Formula, Symmetry, Method, Result, experimental value
K3MoReO8, #160, HSE06 hybrid DFT, theoretical least direct gap 4.64 eV, -
chalcopyrite-type LiPN2, -, r²SCAN+rVV10, volume 9.2 Å³/atom, volume = 9.31 Å³/atom (diffraction)
LiCrO2, #12, r²SCAN+U, formation energy -2.36 eV/atom, -
Hg9O6Br2, #1, r²SCAN+D4, formation energy -0.37 eV/atom, -
RbAlSiO4, #173, r2SCAN meta-GGA, volume 15.1 Å³/atom, -
CaMn3Ru3P4, #187, r2SCAN meta-GGA, density 6.73 g/cm³; cohesive energy 4.76 eV/atom; states at Fermi level 0.355 per eV per atom, -
Pt8In2P, #123, r2SCAN meta-GGA, shear modulus 68 GPa; Young's modulus 186 GPa, -
(ClO2)SbF6, #13, "diffusion Monte Carlo on cohesion (with LDA's fixed nodes, against r²SCAN+rVV10)", correction by diffusion Monte Carlo to the cohesive energy -0.16 eV per atom, -
NaLa2Cu3P3, P63/mmc, r2SCAN meta-GGA, density 5.53 g/cm³; energy above competing phases 41 meV/atom; cohesive energy 4.34 eV/atom; states at Fermi level 0.26 per eV per atom, -
NdB12, Fm-3m, DFT (PBE), volume 8.4 Å³/atom, -
(P3N3Br6)(Br2), P1, r2SCAN meta-GGA, density 2.80 g/cm³; energy above competing phases 56 meV/atom; cohesive energy 2.84 eV/atom, -
CsCo3Te3, #176, r²SCAN+rVV10, formation energy -0.31 eV/atom, -
L10 MnPd, -, r2SCAN meta-GGA, formation energy -0.54 eV/atom, -
KNpO2(PO4), P4/nmm, DFT (PBE), density 3.92 g/cm³; energy above competing phases -89 meV/atom; cohesive energy 5.69 eV/atom, -
Rb3YH6, #14, DFT (PBE), net magnetic moment 0.00 μB/atom, -
PbVO3, #99, HSE06 hybrid DFT, theoretical least direct gap 3.24 eV, -
Re6SiB2, #60, r2SCAN meta-GGA, net magnetic moment 0.00 μB/atom, -
Ca3NbN3, #63, r2SCAN meta-GGA, formation energy -1.21 eV/atom, -
K2CuPdCl6, #4, r²SCAN+rVV10, theoretical band gap 0.48 eV, -
Ti(TeO3)2, #143, HSE06 hybrid DFT, theoretical least direct gap 4.30 eV, -
CsBaPtAu, #216, r2SCAN meta-GGA, net magnetic moment 0.00 μB/atom, -
perovskite CeLuO3, -, r2SCAN meta-GGA, formation energy -3.74 eV/atom, -
ThFeNi2Pt2, Cmmm, DFT (PBE), net magnetic moment 0.58 μB/atom, -
Ir4Si5, P21/m, r2SCAN meta-GGA, formation energy -0.72 eV/atom, -